DFT results

compound  space group  method  V/N [Å^3/atom]  measured
β-tungsten monoboride  Cmcm  LDA  10  WB (I41/amd): volume 10.27 Å³/atom (diffraction)